Calculated properties

## lithium gold germanide (Li2AuGe) [F-43m]
PBE+D3(BJ) results
N(E) within ~0.2 eV of E_F: 0.251 states/eV per atom
average electron speed at the Fermi level: 9.947 10⁵ m/s

## vacancy-ordered double perovskite Cs2TeI6
PBEsol results
remark: without LO-TO splitting
maximum zone-center phonon frequency (no LO-TO splitting): 162 1/cm

## neodymium sulfide (NdS) [Fm-3m], +2% (001) biaxial strain
PET-OMat-S (machine-learned potential) results
average volume per atom: 24.6 Å³/atom
measured: unstrained NdS (Fm-3m): volume 23.16 Å³/atom (diffraction)

## In4PAs2Sb [Amm2]
PBE results
formation energy: -0.18 eV/atom